DFT results

PBEsol gives CaMgSb in I4/mmm (uniaxially strained by -3% along [001]) a calculated band gap of 0.00 eV. PBEsol+DMFT gives MoMnGe in P-62m a calculated band gap of 0.00 eV. N12-SX gives FeAs in I41md a calculated band gap of 0.00 eV. In experiments on FeAs (Pnma), the band gap is 0 eV (metallic, no gap). rSCAN gives A15 V3Si (+0.75% [110]/[001] shear strain) a calculated band gap of 0.00 eV. Measurements on unstrained V3Si (Pm-3n) find a band gap of 0 eV (a metal, no gap). r2SCANh predicts that RuCuF6 in P-31c (at the lattice parameters of RuAgF6) has a calculated band gap of 0.28 eV. r2SCAN predicts that Th3P4-type Sm3S4 has a calculated band gap of 0.00 eV. r2SCAN gives Zr4CrFe3 in P4/mmm (remark: doubtful: the cell isn't fully relaxed) a calculated band gap of 0.00 eV. evGW0@r2SCAN gives K2Pb2AsP in R3m a calculated band gap of 0.43 eV. GLLB-SC gives Cd3Zn3S2Se4 in Pm a calculated band gap of 1.64 eV. HSE06 predicts that Pb3CdSSe3 in Imm2 (uniaxially strained by +2% along [100]) has a calculated band gap of 1.38 eV. HSE06@PBE predicts that Ag3AsSe3 in R3c (-0.75% (0001) biaxial strain) has a calculated band gap of 1.33 eV. r2SCAN predicts that CaGeO3 wollastonite (+0.8% (001) biaxial strain) has a calculated band gap of 4.13 eV. TASK gives KLiCrO4 in I-4 a calculated band gap of 3.69 eV. HSE06 gives Hf3IrAu2Al3 in P-62m (at 12 GPa) a calculated band gap of 0.00 eV. PBE0 predicts that Zn3MgS4 in Cmmm has a calculated band gap of 1.51 eV. When Zn0.75Mg0.25S (alloy, P63mc) is measured, the band gap is 3.95 eV (film, 300 K, optical transmission). HISS gives Ti4CoNiAl5 in Pm (-1% (010) biaxial strain) a calculated band gap of 0.00 eV. BEEF-vdW predicts that C6H8Cl2N2Pd in P2/c has a calculated band gap of 1.29 eV. GW (G0W0@r2SCAN) predicts that BaPbHgO2Cl2 in Cm has a calculated band gap of 4.28 eV. SG4 gives Sn5CdTe6 in C2/m (uniaxially strained by +2% along [010]) a calculated band gap of 0.00 eV. HSE06 gives Mg2HfPb in P4/mmm (+4.5% [100]/[001] shear strain) a calculated band gap of 0.00 eV. HSE06 gives YbNiIn2 in Cmcm (-3% strain along [010], no Poisson relaxation) a calculated band gap of 0.00 eV. PBEsol gives AgIn5 in Cmmm (+0.8% (100) biaxial strain) a calculated band gap of 0.00 eV. r2SCANh predicts that Bi2WO6 in Aea2 has a calculated band gap of 3.43 eV. PBEsol predicts that Zr2Ti2CN3 in R3m (uniaxially strained by +1.2% along [0001]) has a calculated band gap of 0.00 eV. DD-RSH-CAM gives Mg8SeTe7 in Fmm2 (+1.5% (100) biaxial strain) a calculated band gap of 3.33 eV. PBEsol gives HfZrSi4C6 in Cm ((001)-plane biaxial strain: +2%, cell clamped out of plane) a calculated band gap of 0.43 eV. rMGGAC predicts that Sr2NiO3Cl in P4/nmm has a calculated band gap of 0.00 eV. r2SCAN gives YAuSnS3 in Cmcm a calculated band gap of 1.06 eV. r2SCAN gives Hf2Si3C2Ge3 in R3m a calculated band gap of 0.00 eV. sX-LDA gives BaSc2Te4O12 in P-1 (-3.6% strain along [100], no Poisson relaxation) a calculated band gap of 4.36 eV. HISS predicts that Pd2BiTe3 in P-3m1 has a calculated band gap of 0.00 eV. PBEsol+DMFT predicts that Ti3GeO in Pm-3m has a calculated band gap of 0.00 eV.